At the SevenNet-0+D3(BJ) (machine-learned potential) level, LaInO3 in No. 74 shows an atomic volume of 14.3 Å³/atom. Experiment gives LaInO3 (Pnma) a volume of 13.97 Å³/atom (295 K, diffraction).
According to WC, Ga3P2As in No. 156 has a lowest optical phonon frequency at Γ (imaginary shown as negative) of 59.61 cm^-1.
According to WC, InAl3P4 in No. 160 (-0.75% (10-10) biaxial strain) has an atomic volume of 21.7 Å³/atom.
At the PBE0@PBE level, a freestanding sheet of GeBi2Te4 (uniaxial Δa/a0 = -1%, with a the shortest lattice vector) (remark: doubtful) shows an ionization potential of 5.17 eV.